First-principles data

fluorite-type nickel disilicide by PET-OMat-S (machine-learned potential) → speed of sound (longitudinal, polycrystalline) 6.375 km s⁻¹, S-wave velocity of the polycrystalline material 2.871 km s⁻¹, Debye temperature (elastic) 406.5 K
MnFe2Co (Cmmm) by rVV10 → near-Fermi-level density of states (DOS, window half-width ≈ 0.2 eV) 1.378 states/eV per atom, avg. Fermi velocity v$_F$ 2.490 10⁵ m/s, spin polarisation in the vicinity of the Fermi level 0.51 %, largest atomic spin magnetic moment 2.179 μB
1T-TiSSe by rev-vdW-DF2 → bulk modulus B$_0$ 38 GPa
cubic ordered In$_{0.75}$Ga$_{0.25}$As (#215) by PBE+D3 → enthalpy of formation -0.27 eV per atom
monoclinic ordered CoGe$_{0.5}$Si$_{0.5}$ (#4) by MACE-MPA-0 (machine-learned potential) → average volume per atom 11.5 Å³ per atom
epsilon-iron monosilicide, ε$_{biax}$ = +2% in the (111) plane, all other strains zero by PET-MAD-S 1.6 (machine-learned potential) (remark: without LO-TO splitting) → highest Γ-point phonon frequency 448 cm⁻¹ [experiment: unstrained FeSi (cubic, P213): highest zone-centre phonon = 466 cm⁻¹ (single crystal, 20 K, infrared reflectivity with Kramers-Kronig analysis)]
PbZrO2Se (P4/mmm) by PBE → direction-averaged hole mass m$_h$ (harmonic mean) 0.179 m0, Hill shear modulus 52.29 GPa, VRH Young's modulus 133.7 GPa, C$_{11}$ 271.8 GPa, C$_{12}$ 101.0 GPa
monoclinic zinc hexafluorostannate (#6) by revPBE+D3 → theoretical band gap 1.60 eV
Li3Mg (Fm-3m) by LDA → bulk modulus B$_0$ 21 GPa
TaZrC2 (P-6m2), at 6 GPa by PBE → near-Fermi-level density of states (DOS, window half-width ≈ 0.2 eV) 0.294 states/eV per atom, avg. Fermi velocity v$_F$ 5.765 10⁵ m/s
Nb12Pt2AgAl (P2/m) by MACE-MPA-0 (machine-learned potential) → bulk modulus B$_0$ 171 GPa
CoCu2Ni (P3m1) by LDA → near-Fermi-level density of states (DOS, window half-width ≈ 0.2 eV) 0.913 states/eV per atom, avg. Fermi velocity v$_F$ 3.180 10⁵ m/s, spin polarisation in the vicinity of the Fermi level -60.58 %, largest atomic spin magnetic moment 1.544 μB